Within r²SCAN, calcium lead titanium oxide (CaPbTi$_{2}$O$_{6}$) (space group P4mm, No. 99) is found to have a formation energy per atom of -2.97 eV/atom. Within optB88-vdW, intermetallic IrPb (space group P6$_{3}$/mmc, No. 194) is found to have a density of states within about 0.2 eV of the Fermi energy of 0.591 states/eV per atom, a Fermi velocity averaged over the Fermi surface of 5.148 10⁵ m/s, an arithmetic mean of the Voigt and Reuss shear moduli of 40.65 GPa, a Hill Young's modulus E$_{H}$ of 110.5 GPa, a c$_{11}$ of 155.1 GPa and a c$_{12}$ of 107.2 GPa. Within GGA-PBEsol, intermetallic PtCu (space group C2, No. 5) ((100) plane strained biaxially by -3.6%, remaining dimensions unchanged) (remark: doubtful: the k-mesh, or the interpolation on it, may be too coarse) is found to have a density of states within about 0.2 eV of the Fermi energy of 0.631 states/eV per atom. Within BEEF-vdW, ordered Mg$_{0.5}$Cd$_{0.5}$SnTe$_{2}$ (space group P2/m, No. 10) is found to have an arithmetic mean of the Voigt and Reuss shear moduli of 19.16 GPa, a Hill Young's modulus E$_{H}$ of 49.36 GPa, a Poisson's ratio (Hill) of 0.288, a polycrystalline longitudinal elastic wave velocity v$_{l}$ of 3.316 km s⁻¹, a transverse acoustic velocity v$_{T}$ in polycrystalline form of 1.810 km s⁻¹ and a θ$_{D}$ from elastic constants of 190.5 K. Within GGA-PBEsol, intermetallic TiNbMn$_{2}$ (space group P4/mmm, No. 123) (remark: doubtful) is found to have a Fermi velocity averaged over the Fermi surface of 3.734 10⁵ m/s. Measurements on unstrained NaInO2 (rhombohedral delafossite, R-3m) find a band gap of 3.9 eV (powder, diffuse reflectance spectroscopy). sodium indium oxide (NaInO$_{2}$) (space group R-3m, No. 166) (-2.4% [1-100] uniaxial strain) was studied in PBEsol+D3, where its calculated electronic band gap equals 2.01 eV. In experiments on C3Cl3N3 (Pmmn) at ambient pressure, the volume is 21.63 Å³/atom (diffraction). Within rVV10, C$_{3}$Cl$_{3}$N$_{3}$ (space group C2/c, No. 15) (at 8 GPa) is found to have a cell volume per atom of 13.1 Å^3/atom. Within GGA-PBEsol, In2TeSe (space group Fmmm) (-0.75% biaxial strain in the (010) plane) is found to have a calculated electronic band gap of 0.00 eV. Within PBEsol+D3, C$_{8}$H$_{14}$O$_{6}$Se$_{2}$ (space group P-1, No. 2) is found to have a conduction-band effective mass of 1.83 m0. Ag4Au5Mn (space group P2/m) was studied in GGA-PBEsol (remark: not the ground state; without LO-TO splitting), where its highest optical phonon frequency at Γ equals 197 cm^-1. Within HSE, Bi$_{2}$Ge$_{2}$O$_{7}$ (space group Fd-3m, No. 227) (+1.2% [001] uniaxial strain) is found to have a conduction-band effective mass of 0.54 m0. intermetallic SrLaCu$_{2}$Ga$_{12}$ (space group I4/mmm, No. 139) was studied in GGA-PBEsol, where its density of states within about 0.4 eV of the Fermi energy equals 0.251 states/eV per atom. Within N12, strontium lead magnesium hydride (SrPbMgH$_{6}$) (space group P3m1, No. 156) is found to have a directional harmonic mean hole mass ⟨1/m$_{h}$*⟩⁻¹ of 0.522 m0, an arithmetic mean of the Voigt and Reuss shear moduli of 32.68 GPa, a Hill Young's modulus E$_{H}$ of 74.90 GPa, a c$_{11}$ of 73.43 GPa and a c$_{12}$ of 8.88 GPa. Within GGA-PBEsol, lead cadmium selenide (Pb$_{4}$CdSe$_{5}$) (space group I4/mmm, No. 139) is found to have an extinction coefficient k at 193 nm of 1.529. ordered AlP$_{0.125}$As$_{0.375}$Sb$_{0.5}$ (space group C2, No. 5) (+1.5% [010] uniaxial strain) was studied in r²SCAN, where its longest Sb–X distance (X = first-shell neighbor) equals 2.678 Å and its mean transverse strain ε$_{trans}$ equals -0.469 %. Within optPBE-vdW, intermetallic NbAl$_{8}$ (space group I4/mmm, No. 139) (remark: without LO-TO splitting) is found to have a highest optical phonon frequency at Γ of 287 cm^-1.